{"formula": "orthorhombic tridymite (silica)", "sg": "C2221", "case": "(1 1 0)-oriented surface, 13.1-Å-thick slab", "measured": "bulk SiO2 (P42/mnm): optical gap 8.75 eV (single crystal, 290 K, optical absorption threshold)", "xc": "HSE06@PBE", "computed smallest direct gap [eV]": 3.457}
{"formula": "α-molybdenum disilicide", "sg": "I4/mmm", "case": "(0 0 1)-oriented surface, 15.6-Å-thick slab", "measured": "MoSi2 (I4/mmm): work function 4.5 eV (approximate mid-value of reported values)", "xc": "PBE", "work function [eV]": 4.51}
{"formula": "boron phosphide", "case": "film with its surfaces parallel to the (110) planes, thickness ~10 Å, Sb replacing the outermost P atoms", "xc": "WC", "work function [eV]": 4.07}
{"formula": "rock-salt MgS", "sg": "Fm-3m", "xc": "HSE06@PBE", "computed band gap [eV]": 3.88}